DFT results

With LDA, we obtain for a sheet of Sn2S3Se (remark: doubtful: the gap is so narrow that the bands may be inverted) an effective mass of electrons of 0.36 m₀.

With PBEsol, we obtain for BaSrZn2O2S2 (Amm2) (-1.5% biaxial strain in the (001) plane) a mean atomic volume of 18 Å³ per atom.

With PBE+D3(BJ), we obtain for Pb2CaI6 (P3m1) (-0.75% biaxial strain in the (0001) plane) a hole effective mass (harmonic mean over directions) of 0.918 m₀, a ΔE vs. the undeformed cell of 0.441 meV/atom and a mean in-plane stress (negative in compression) of -0.218 GPa.

Calculations on BaSrHf2O6 (Cmmm) with PBE (remark: doubtful: it includes the strain energy of another functional's geometry) yield a ΔHf of -3.4 eV/atom.

Calculations on GaAlSe3 (Pmn21) with PBE+D3(BJ) yield an effective mass of electrons of 0.18 m₀.

Calculations on CaHfO2S (P4/mmm) (at 9 GPa) with SevenNet-l3i5 (machine-learned potential) yield a lowest zone-centre optic mode frequency (negative when imaginary) of -235.9 cm-1.

With LDA, we obtain for AgSnF6 (P-1) (-3% biaxial strain in the (001) plane) a calculated energy gap of 0.0 eV.

Calculations on 3C-SiC (F-43m) (+3% biaxial strain in the (110) plane) with PBEsol yield a lowest zone-centre optic mode frequency (negative when imaginary) of 716.4 cm-1, an average electronic part of the relative permittivity of 7.249 and a direction-averaged n(0) of 2.692. When unstrained SiC (3C, F-43m) is measured, the electronic permittivity is 6.38 (298 K). When unstrained SiC (β, F-43m) is measured, the refractive index is 2.6446 (at 616 nm).

With r²SCAN, we obtain for W6Mo (R-3) (+3% biaxial strain in the (0001) plane) a calculated energy gap of 0.0 eV.

Calculations on Ti7NiSi8 (Cm) with MACE-MPA-0 (machine-learned potential) yield a ΔHf of -0.7 eV/atom.

Calculations on MgGeN2 (P21/c) (+1% biaxial strain in the (010) plane) with PBEsol yield a mean atomic volume of 13 Å³ per atom.

With HSE06@PBE, we obtain for SnBi4Te7 (P-3m1) (+2.4% biaxial strain in the (0001) plane) (remark: doubtful: the step to a band edge, which was taken from another method's bands, may not hold here) a calculated energy gap of 0.4 eV.

With PET-OMAD-S (machine-learned potential), we obtain for ordered In0.5Ga0.5Se (I222) (+3.6% biaxial strain in the (001) plane) a ΔE vs. the undeformed cell of 12.31 meV/atom and a mean in-plane stress (negative in compression) of 2.103 GPa.

With PBE, we obtain for Al4AsP3 (P-43m) a calculated lowest direct band-gap energy E_dir of 1.309 eV.

With SevenNet-0 (machine-learned potential), we obtain for BaHfTi2O7 (Imma) a ΔHf of -3.1 eV/atom.

Calculations on TiAg (P4/nmm) with LDA yield a density of states within about 0.2 eV of the Fermi energy of 0.542 states/eV per atom and a mean carrier speed at the Fermi energy of 4.319 10⁵ m/s.

With PET-OMat-S (machine-learned potential), we obtain for In2AlGaO6 (Cm) (+3% biaxial strain in the (100) plane) a ΔE vs. the undeformed cell of 9.038 meV/atom and a mean in-plane stress (negative in compression) of 4.447 GPa.

With TPSS, we obtain for Au3Bi2PS6 (P-3m1) (remark: doubtful: it includes the strain energy of another functional's geometry) a ΔHf of 0.1 eV/atom.

With MACE-MPA-0 (machine-learned potential), we obtain for TiMoSi2 (Pmm2) (remark: doubtful: it relaxed to a cell whose proportions differ from the given one's by over 8%) a mean atomic volume of 14 Å³ per atom.

With PBE, we obtain for In2AlP3 (P3m1) (on the lattice of In2AlAs3) a bulk modulus of 37 GPa.

Calculations on CaCoTlIn3 (Pmma) with PBE yield a cell length a of 8.775 angstrom, a b lattice parameter of 4.255 angstrom and a lattice parameter c of 7.538 angstrom.

Calculations on PtSi (P4/nmm) with PET-OMat-S (machine-learned potential) yield a mean atomic volume of 15 Å³ per atom. Experiment gives PtSi (Pnma) a volume of 14.95 Å³/atom (diffraction).

Calculations on cubic CsGeCl3 with AM05 yield a hole effective mass (harmonic mean over directions) of 0.083 m₀.

Calculations on CoPtAl (F-43m) with LAK yield a mean atomic volume of 17 Å³ per atom.